First-principles data

We ran r²SCAN on VNbSiN [R3m] (at 1.5 GPa) and found that its electronic DOS in a window of about ±0.2 eV centered on the Fermi energy is 0.899 states/eV per atom and its average band velocity magnitude at EF is 3.070 10⁵ m/s. When rock-salt YAs [Fm-3m] is calculated with GGA-PBEsol, the electronic DOS in a window of about ±0.2 eV centered on the Fermi energy is 0.118 states/eV per atom, the Hill shear modulus is 54.01 GPa, the Hill Young's modulus EH is 133.1 GPa, the C11 is 200.4 GPa, the C12 is 24.05 GPa and the C44 is 38.47 GPa. We ran PW91 on SnCd2Se2Te [P3m1] (pressurized to 6 GPa) and found that its electronic DOS in a window of about ±0.2 eV centered on the Fermi energy is 0.151 states/eV per atom. When intermetallic Co3RhAl4 [Im-3m] (-0.75% biaxial strain parallel to (110)) is calculated with GGA-PBE, the electronic DOS in a window of about ±0.2 eV centered on the Fermi energy is 0.403 states/eV per atom, the ΔE vs. the undeformed cell is 1.750 meV/atom and the average in-plane normal stress (+ tensile, − compressive) is -2.987 GPa. We ran GGA-PBE on the lanthanum nickel oxide La2NiO4 [I4/mmm] (pressurized to 2 GPa) and found that its electronic DOS in a window of about ±0.2 eV centered on the Fermi energy is 0.448 states/eV per atom, its spin polarization near EF is -75.56 % and its maximum atom-resolved spin moment is 0.849 μB. In the lab, La2NiO4 (P42/ncm) at ambient pressure shows an ordered moment of 1.7 μB (for Ni, roughly). When fcc Ir [Fm-3m] is calculated with vdW-DF, the electronic DOS in a window of about ±0.2 eV centered on the Fermi energy is 1.022 states/eV per atom, the average band velocity magnitude at EF is 7.331 10⁵ m/s, the Hill shear modulus is 186.0 GPa, the Hill Young's modulus EH is 464.9 GPa, the C11 is 493.4 GPa and the C12 is 217.7 GPa. Measurements on Ir (Fm-3m) find a shear modulus of 210 GPa (fcc), a Young's modulus of 538 GPa (fcc), a C11 of 600 GPa (fcc, 298 K, adiabatic) and a C12 of 242 GPa (single crystal, 300 K). When the cadmium magnesium antimonide CdMg2Sb2 [P-3m1] is calculated with PW91, the electronic DOS in a window of about ±0.2 eV centered on the Fermi energy is 0.188 states/eV per atom, the Hill shear modulus is 5.64 GPa, the Hill Young's modulus EH is 16.20 GPa, the C11 is 58.33 GPa, the C12 is 44.25 GPa and the C13 is 26.18 GPa. We ran r²SCAN on the aluminum antimonide AlSb [Pmmn] (+0.8% biaxial strain parallel to (100)) (remark: doubtful) and found that its electronic DOS in a window of about ±0.2 eV centered on the Fermi energy is 0.516 states/eV per atom, its average band velocity magnitude at EF is 7.232 10⁵ m/s, its ΔE vs. the undeformed cell is 0.715 meV/atom and its average in-plane normal stress (+ tensile, − compressive) is 0.754 GPa. We ran PBE+D3(BJ) on ordered HfS1.5Se0.5 [P3m1] (using the Mo2S3Se cell parameters) and found that its electronic DOS in a window of about ±0.2 eV centered on the Fermi energy is 0.419 states/eV per atom. When ordered HgSe0.5Te0.5 [R-3m] (pressurized to 0.5 GPa) is calculated with revPBE, the electronic DOS in a window of about ±0.2 eV centered on the Fermi energy is 0.594 states/eV per atom and the average band velocity magnitude at EF is 6.075 10⁵ m/s. We ran GGA-PBEsol on the niobium oxide NbO2 [P4_2/mnm] (using the VO2 cell parameters) and found that its electronic DOS in a window of about ±0.2 eV centered on the Fermi energy is 0.482 states/eV per atom. We ran r²SCAN on the hafnium tantalum carbide HfTa3C4 [Pm-3m] (pressurized to 7.5 GPa) and found that its electronic DOS in a window of about ±0.2 eV centered on the Fermi energy is 0.262 states/eV per atom.